Computed values

Within EAM (force field), body-centered cubic Au is found to have a volume of 17 Å³/atom. Experiment gives Au (Fm-3m) a volume of 16.88 Å³/atom (293 K, diffraction).
Within DFT-PBE, TaAg₂SbO₆ [R3̄, no. 148] is found to have a hole mass (harmonic mean over directions) of 1.936 m_e.
CuNiCo₂ [R3m, no. 160] (+2.4% biaxial strain in the (10-10) plane, other dimensions held) was studied in MACE-MPA-0 (machine-learned potential), where its energy relative to the unstrained cell equals 15.52 meV/atom and its mean in-plane stress, positive in tension equals 8.634 GPa.
Within DFT-PBEsol, TiAg₂Cs₂Te₄ [P4₂/mcm, no. 132] is found to have a theoretical band gap of 0.9 eV.
SnO [Pmn2₁, no. 31] was studied in MS2, where its hole mass (harmonic mean over directions) equals 0.831 m_e.
SnGeSi₂O₈ [P1, no. 1] was studied in DFT-PBE, where its longest distance from Sn to its first shell of neighbours equals 1.963 Å.
Within SevenNet-l3i5 (machine-learned potential), Ga₂Co₃Fe₃ [R3̄m, no. 166] (remark: not the ground state) is found to have a formation energy of -0.2 eV/atom.
Within DFT-PBEsol, Fe2PtNi2 [Cm] (+1.5% biaxial strain in the (001) plane) is found to have a volume of 12 Å³/atom.